rubidium arsenide RbAs [P2₁2₁2₁] by r2SCAN+rVV10 → average volume per atom 33.8 Å³ per atom; vs measured: volume 34.27 Å³/atom (diffraction)
hexagonal AlCsF₄ by DFT-PBE → ρ 3.84 g/cm^3, formation energy ΔEcp relative to the most competing phases 7 meV/atom, E_coh per atom 4.80 eV/atom
CoLi₂O₄Si [P1] by r2SCAN+U → formation enthalpy -2.43 eV/atom
Fe2Co5Ir [I4/mmm] by DFT-r2SCAN → average volume per atom 11.8 Å³ per atom
potassium bismuth fluoride KBiF₆ [P312] by PBE0 → computed minimum direct band gap 6.65 eV, ρ 3.55 g/cm^3, formation energy ΔEcp relative to the most competing phases 7 meV/atom
barium rhodium germanide BaRh₂Ge₂ [I4/mmm] by r2SCAN+rVV10 → formation enthalpy -0.82 eV/atom
K2OsBr6 [I4/mmm] by DFT-r2SCAN → net spin moment 0.00 Bohr magnetons per atom
ScNiBe₂ intermetallic [Cmcm] by DFT-PBE → formation enthalpy -0.26 eV/atom
potassium magnesium aluminum hydride KMgAlH₆ [I4/mmm] by DFT-r2SCAN → average volume per atom 11.7 Å³ per atom
BeFI [P2₁/c] by an optimally tuned hybrid with spin-orbit coupling → computed band-gap energy 7.70 eV
ILu₃O₄ [P4/mmm] by DFT-r2SCAN → formation enthalpy -3.34 eV/atom
manganese tungsten chloride MnWCl₅ [C2/m] by r2SCAN+U+rVV10 → largest atomic magnetic moment 4.41 μB, saturation magnetic polarisation Js 0.00 T